DFT results

r2SCAN meta-GGA gives Ag$_{6}$Mg$_{2}$Zn (space group P4$_{2}$/mnm) an optical reflectivity R at 450 nm of 64 %, an optical reflectivity R at 550 nm of 74 %, an optical reflectivity R at 633 nm of 91 % and an optical reflectivity R at 650 nm of 92 %.
r2SCAN+U gives BaCuIrO5 (space group #15) a shortest Cu–O distance of 1.88 angstrom, a shortest Ir–O distance of 1.91 angstrom and a shortest Ba–O distance of 2.63 angstrom.
r2SCAN meta-GGA gives BLaPt$_{4}$ (space group P6/mmm) a mean Bader charge on lanthanum atoms of 1.73 e, a mean Bader charge on platinum atoms of -0.51 e and a mean Bader charge on boron atoms of 0.29 e.
r2SCAN meta-GGA predicts that MnRh3Ga4 (space group P4/mmm) has a Drude plasma energy ħΩ_p of 4.08 eV, a Fermi velocity v$_{F}$ (rms) of 5.73 ×10⁵ m/s, a bulk resistivity × electron mean free path of 19.3 ×10⁻¹⁶ Ω m², a min. plasma freq. of 3.95 eV, a largest principal value of ω$_{p}$ of 4.32 eV and a ρ × λ (best axis) of 17.5 ×10⁻¹⁶ Ω m².
r2SCAN+rVV10 predicts that AgCl$_{6}$TeTl (space group P312) has an electron effective mass of 1.20 mₑ.
r2SCAN meta-GGA predicts that Be$_{2}$Ir (space group Cmcm) has a ΔH$_{f}$ of -0.6 eV per atom.
HSE06 hybrid DFT predicts that CaCrLa$_{2}$O$_{6}$ (space group P-1) has a calculated VBM–CBM gap of 2.6 eV.
r2SCAN meta-GGA predicts that BaCu2BSe4 (space group I-42m) has a modulus of rigidity of 23.7 GPa, an elastic modulus of 62.9 GPa, a transverse contraction ratio of 0.33, a ρ$_{calc}$ of 5.68 g/cm^3, a bulk modulus of 58.8 GPa and an elastic anisotropy index Aᵁ of 0.65.
r2SCAN shifted to the HSE06 gap predicts that Cu$_{2}$F$_{8}$NaTl (space group I422) has a real part of the refractive index at 589 nm with the electric field perpendicular to c of 1.61 and a n$_{c}$(589 nm) of 1.65.
r2SCAN meta-GGA gives Ti4Bi2P (space group I4/mcm) a colour parameter L* of 76, a colour parameter a* of 2, a color parameter b* of 6 and a colour coordinate C* (CIELAB) of 7.
r2SCAN+rVV10 shifted to the HSE06 gap gives CaZnBr4 (space group Cmcm) a photon energy hν at the 1 per micron onset of direct absorption of 4.78 eV, a calculated absorption onset energy minus bandgap of 0.16 eV, a photon energy hν at the 10 per micron onset of direct absorption of 5.74 eV, an α at 589 nm (direct transitions only) of 0.00 per μm and an ideal solar cell efficiency for a 0.5 μm thick absorber with direct absorption only of 0.0 %.
r2SCAN+rVV10 gives Cs$_{2}$RbSb$_{2}$Sn (space group Ibam) an electric field gradient (EFG) V$_{zz}$ at cesium nuclei of 6.78 ×10²¹ V/m², an electric field gradient asymmetry η at the cesium nucleus of 0.99, an absolute value of eQV_zz/h at the cesium nucleus of 0.562 MHz, a highest Cs NQR frequency of 0.108 MHz, an electric field gradient (EFG) V$_{zz}$ at rubidium nuclei of -5.75 ×10²¹ V/m² and an electric field gradient asymmetry η at the rubidium nucleus of 0.30.
HSE06 hybrid DFT gives Rb2Na2PaSe4 (space group C2/m) a calculated VBM–CBM gap of 2.5 eV.
r2SCAN meta-GGA predicts that 121Sb Mössbauer spectroscopy of C$_{3}$Sb$_{4}$Sc$_{10}$ (space group I4/mmm) has a site-averaged isomer shift δ$_{IS}$ (rel. to InSb) of 2.00 mm/s.
r2SCAN+rVV10 gives MnPo$_{5}$Zn$_{4}$ (space group I-4) an electric field gradient (EFG) V$_{zz}$ at manganese nuclei of -0.135 ×10²¹ V/m², an electric field gradient asymmetry η at the manganese nucleus of 0.00, an absolute value of eQV_zz/h at the manganese nucleus of 1.07 MHz, a highest Mn NQR frequency of 0.322 MHz, an electric field gradient (EFG) V$_{zz}$ at zinc nuclei of -0.26 ×10²¹ V/m² and an electric field gradient asymmetry η at the zinc nucleus of 0.51.
r2SCAN meta-GGA predicts that Ag$_{2}$La$_{4}$N (space group I4/mmm) has a mean Bader atomic volume of lanthanum of 26.3 Å^3, a mean Bader atomic volume of silver of 38.5 Å^3 and a mean Bader atomic volume of nitrogen of 15.0 Å^3.
r2SCAN+U+rVV10 shifted to the HSE06 gap gives CsBaFe2Br8 (space group P1) an index of refraction at 18° to the b-axis for a wavelength of 589 nm of 1.91, a n(589 nm) at 23° from the a axis of 1.96 and a refractive index at 589 nm at 15° to the c axis of 2.01.
r2SCAN meta-GGA predicts that Al$_{3}$K$_{4}$O$_{12}$Si$_{3}$ (space group P-43n) has a volume of 18 Å^3/atom.
r2SCAN meta-GGA predicts that BaCu2CdF8 (space group I422) has a calculated VBM–CBM gap of 2.5 eV.
r2SCAN+rVV10 gives La6AlTe2 (space group P-62m) a total spin mag. moment incl. SO coupling of 0.95 μB per formula unit.
r2SCAN meta-GGA gives ThMg2 (space group Fd-3m) a thorium 6d density of states at the Fermi energy per eV per thorium atom of 1.53 and a thorium 5f density of states at the Fermi energy per eV per thorium atom of 0.28.
When Cl6CsW (C2/c) is measured, the volume is 28.68 Å³/atom (diffraction). r2SCAN+U+rVV10 predicts that Cl$_{6}$CsW (space group R-3) has a volume of 28 Å^3/atom.
r2SCAN+rVV10 gives CeAg2CuCl8 (space group #2) a calculated VBM–CBM gap of 0.5 eV.
r2SCAN meta-GGA predicts that Ba2Cu2AmNbO8 (space group P4/mmm) has a ΔH$_{f}$ of -2.5 eV per atom.